Computed values

At the WC level, RuRh in C2/m (+1.6% biaxial strain in the (100) plane) shows a density of states within about 0.2 eV of the Fermi level of 1.229 states/eV per atom and a mean Fermi velocity of 4.768 10⁵ m/s.
According to GGA-PBEsol, TiMnSi2 in P21 (-1% uniaxial strain along [001]) has a net magnetic moment of 0.1 μB per atom.
At the SevenNet-l3i5 (machine-learned potential) level, HfZr3S8 in Amm2, No. 38 shows a formation energy of -1.3 eV per atom.
At the r2SCAN meta-GGA level, Li2CdGe in Fm-3m, No. 225 shows a volume of 16 Å³ per atom.
According to GGA-PBE, Cd2SeTe in P-4m2, No. 115 has a bulk modulus of 39 GPa.
According to GGA-PBE, FeCoB2 in Amm2, No. 38 (sheared by +4.5% between the [001] and [100] axes) has a mean distance to the nearest neighbour of 1.955 Å, a shortest distance from B to its first shell of neighbours of 1.812 Å and a longest distance from B to its first shell of neighbours of 1.861 Å.
At the GGA-PBE level, ZnGe4S5 in I4/mmm (at 4 GPa) shows a calculated band gap of 0.0 eV.
As measured, unstrained YTaO4 (C2/c) has a band gap of 5.0 eV (transmittance). At the HSE06@PBE level, YTaO4 (yttrium tantalate) in P2_1, No. 4 (ε_biax = +0.5% in the (010) plane) shows a calculated smallest direct gap of 5.252 eV.
According to PBE+D3, KNaAgI3 in Pmm2 has a formation energy of -1.2 eV per atom.
According to GGA-PBE, Pb2TiSnO6 in Pmm2, No. 25 (ε_biax = +1% in the (010) plane) has a longest distance from O to its first shell of neighbours of 2.288 Å and a strain normal to the (010) plane of -0.704 %.
At the PBE+D3(BJ) level, Mg2AsBr in R3m, No. 160 shows a lattice constant a of 4.365 Å, a lattice constant c of 20.30 Å, a density of 3.027 g/cm³ and a mean distance to the nearest neighbour of 2.552 Å.
According to r2SCAN meta-GGA, YZrPt4 in F-43m, No. 216 (pressurized to 15 GPa) has a density of states within about 0.2 eV of the Fermi level of 0.550 states/eV per atom.
According to PBE+D3(BJ), Sb2Te3 in R-3m (at 1 GPa) has a lowest optical phonon at the zone centre (negative if imaginary) of 54.70 cm⁻¹.
At the GGA-PBE level, pyrochlore lead pyrotantalate (pressurized to 12 GPa) shows a mean electron effective mass of 0.96 electron masses.
Measurements on ScN (Fm-3m) find a highest zone-centre phonon of 340.7 cm⁻¹ (film, spectroscopic ellipsometry). At the GGA-PBE level, h-scandium nitride in P6_3/mmc, No. 194 (remark: without LO-TO splitting) shows a highest zone-center phonon frequency of 496 cm⁻¹.
At the LAK level, CdNiO2 in R-3m shows a largest spin moment on one atom of 1.663 μB.
According to r²SCAN+D3(BJ), AsScSe2Te in R3m, No. 160 has a mean electron effective mass of 0.28 electron masses.
According to GGA-PBE, CdTiBi2 in R-3m, No. 166 (remark: without LO-TO splitting) has a highest zone-center phonon frequency of 187 cm⁻¹.
At the GGA-PBE level, KNbO2S in P4mm, No. 99 (ε_biax = +4.5% in the (001) plane) shows a calculated smallest direct gap of 1.969 eV.
According to GGA-PBE, ScAlO3 (scandium aluminate) in R3c, No. 161 has a formation energy of -3.2 eV per atom.
According to GGA-PBE, Ga3Al2N2As3 in R3m (-2.25% uniaxial strain along [0001], other dimensions held) has a density of states within about 0.2 eV of the Fermi level of 0.081 states/eV per atom, an energy relative to the unstrained cell of 5.661 meV/atom and a uniaxial stress, positive in tension of -4.418 GPa.
According to SevenNet-l3i5 (machine-learned potential), AlB5P6 in Cm, No. 8 has a formation energy of -0.4 eV per atom.
Experimentally, AlN (F-43m) has a highest zone-centre phonon of 646 cm⁻¹ (film, infrared spectroscopic ellipsometry). At the PBE+D3(BJ)-ATM level, 2H-aluminum nitride (remark: without LO-TO splitting) shows a highest zone-center phonon frequency of 720 cm⁻¹.
At the HSE06@PBE level, Sr2Cl2BrI in R3m, No. 160 (ε_biax = +3.6% in the (0001) plane) shows a calculated smallest direct gap of 5.376 eV.
At the r2SCAN meta-GGA level, Nb2Ti6Si7Ge in Pmmm (at 6 GPa) shows a lattice constant a of 3.569 Å, a lattice constant b of 4.262 Å, a lattice constant c of 15.11 Å, a density of 5.364 g/cm³, a mean distance to the nearest neighbour of 2.585 Å and a shortest distance from Si to its first shell of neighbours of 2.545 Å.
At the LAK level, Sc2In2AlN5 in R3m (-1.5% uniaxial strain along [0001]) shows a hole mass (harmonic mean over directions) of 0.666 m_e.
At the GGA-PBEsol level, Ti5Ga4 in P63/mcm (-1.6% biaxial strain in the (0001) plane) shows a density of states within about 0.4 eV of the Fermi level of 1.036 states/eV per atom, an energy relative to the unstrained cell of 7.409 meV/atom and a mean in-plane stress, positive in tension of -4.987 GPa.
According to GGA-PBEsol, SrCaF4 in R-3m has a formation energy of -4.0 eV per atom.
At the Stillinger-Weber (force field) level, Hg5Se4Te in I-4m2, No. 119 shows a bulk modulus of 49 GPa.
According to GGA-PBE, HfZr2SiO8 in C222, No. 21 (remark: doubtful: it includes the strain energy of another functional's geometry) has a formation energy of -3.2 eV per atom.
At the MACE-MPA-0 (machine-learned potential) level, Au3Ag2Sn in C2/m (-1.2% biaxial strain in the (001) plane) shows an energy relative to the unstrained cell of 2.205 meV/atom and a mean in-plane stress, positive in tension of -1.575 GPa.
At the GGA-PBE level, Pt2NiGe2 in Amm2, No. 38 (ε_[100] = +0.5%, uniaxial) shows a density of states within about 0.2 eV of the Fermi level of 0.431 states/eV per atom, an energy relative to the unstrained cell of 0.144 meV/atom and a uniaxial stress, positive in tension of 0.514 GPa.